crystal  symmetry  functional  remark  cell volume per atom [Å³/atom]  experiment
AgSe  No. 15  GGA-PBEsol  doubtful: it relaxed to a cell whose proportions differ from the given one's by over 8%  20.4  -
galena (lead sulfide)  -  SCAN  -  26.3  volume 26.06 Å³/atom (250 K, diffraction)
SnGeTe2  Pmn21  LDA  -  28.3  -
Tl$_{2}$TiF$_{6}$  No. 164  PET-MAD-S 1.6 (machine-learned potential)  -  16.1  -